Simulation summary

r²SCANh predicts that Cs2HfGe3O9 (P2_12_12_1) (remark: without LO-TO splitting) has a highest phonon wavenumber at q = 0 (without LO–TO splitting) of 949 1/cm.

r²SCANh predicts that LaScNb6O12 (P-31m) (remark: without LO-TO splitting) has a highest phonon wavenumber at q = 0 (without LO–TO splitting) of 723 1/cm.

hybrid DFT (HSE06) gives TiSn3O8 (Immm) (remark: without LO-TO splitting) a highest phonon wavenumber at q = 0 (without LO–TO splitting) of 786 1/cm.

DFT (r2SCAN) gives Mg2Sn(CN2)N2 (P-3m1) (remark: without LO-TO splitting) a highest phonon wavenumber at q = 0 (without LO–TO splitting) of 2229 1/cm.

r²SCAN0 gives Rb2HfO3 (P2_1) (remark: without LO-TO splitting) a highest phonon wavenumber at q = 0 (without LO–TO splitting) of 818 1/cm.

PBEsol+U gives Ti16O31 (Amm2) (remark: without LO-TO splitting) a highest phonon wavenumber at q = 0 (without LO–TO splitting) of 1513 1/cm.

DFT (r2SCAN) predicts that Na3PO4 (Pmn2_1) (remark: without LO-TO splitting) has a highest phonon wavenumber at q = 0 (without LO–TO splitting) of 1041 1/cm.

DFT (r2SCAN) gives TiVO4 (Aem2) (remark: without LO-TO splitting) a highest phonon wavenumber at q = 0 (without LO–TO splitting) of 927 1/cm.

DFT (r2SCAN) gives KMg3AlSi3O10(OH)2 (P1) (remark: without LO-TO splitting) a highest phonon wavenumber at q = 0 (without LO–TO splitting) of 3888 1/cm.

hybrid DFT (HSE06) gives Sb4B2O9 (P2_12_12) (remark: without LO-TO splitting) a highest phonon wavenumber at q = 0 (without LO–TO splitting) of 1459 1/cm.

r²SCANh gives Cd2SnSiP4 (I-4) (remark: without LO-TO splitting) a highest phonon wavenumber at q = 0 (without LO–TO splitting) of 464 1/cm.

r²SCAN+U predicts that Be19CrO20 (P-4m2) (remark: without LO-TO splitting) has a highest phonon wavenumber at q = 0 (without LO–TO splitting) of 1099 1/cm.

In the lab, LaTaO4 (P21/c) shows a highest zone-centre phonon of 832 cm⁻¹ (polycrystal, 97.5% dense, infrared reflectivity fit). DFT (r2SCAN) predicts that LaTaO4 (P2/c) (remark: without LO-TO splitting) has a highest phonon wavenumber at q = 0 (without LO–TO splitting) of 793 1/cm.

r²SCANh gives Zn3Te2S (Cmc2_1) (remark: without LO-TO splitting) a highest phonon wavenumber at q = 0 (without LO–TO splitting) of 298 1/cm.

hybrid DFT (HSE06) predicts that PbLa2Ti4O12 (I4/mmm) (remark: without LO-TO splitting) has a highest phonon wavenumber at q = 0 (without LO–TO splitting) of 827 1/cm.

r²SCANh gives GaAl3O6 (R-3) (remark: without LO-TO splitting) a highest phonon wavenumber at q = 0 (without LO–TO splitting) of 832 1/cm.

Experimentally, MoO3 (α, orthorhombic, Pnma) has a highest zone-centre phonon of 995 cm⁻¹ (powder, Raman-active modes only, Raman scattering). DFT (r2SCAN) gives β′-MoO3 (remark: without LO-TO splitting) a highest phonon wavenumber at q = 0 (without LO–TO splitting) of 1028 1/cm.

PBE0 predicts that RbScTi2O6 (R-3) (remark: without LO-TO splitting) has a highest phonon wavenumber at q = 0 (without LO–TO splitting) of 707 1/cm.

DFT (r2SCAN) predicts that RbLuF4 (Pnma) (remark: without LO-TO splitting) has a highest phonon wavenumber at q = 0 (without LO–TO splitting) of 460 1/cm.

DFT (r2SCAN) gives Na8Li(CN2)3(N3)3 (P4/mmm) (remark: without LO-TO splitting) a highest phonon wavenumber at q = 0 (without LO–TO splitting) of 2132 1/cm.

DFT (r2SCAN) gives LiErSe2 (R-3m) (remark: without LO-TO splitting) a highest phonon wavenumber at q = 0 (without LO–TO splitting) of 252 1/cm.

PBE0 gives Er2W3O12 (Ia-3d) (remark: without LO-TO splitting) a highest phonon wavenumber at q = 0 (without LO–TO splitting) of 1023 1/cm.

Experiment gives BS (rhombohedral layered r-BS, R-3m) a highest zone-centre phonon of 1041 cm⁻¹ (powder, Raman scattering). DFT (r2SCAN) gives BS (I4/m) (remark: without LO-TO splitting) a highest phonon wavenumber at q = 0 (without LO–TO splitting) of 967 1/cm.

r²SCANh gives GeWO4 (Pna2_1) (remark: without LO-TO splitting) a highest phonon wavenumber at q = 0 (without LO–TO splitting) of 1015 1/cm.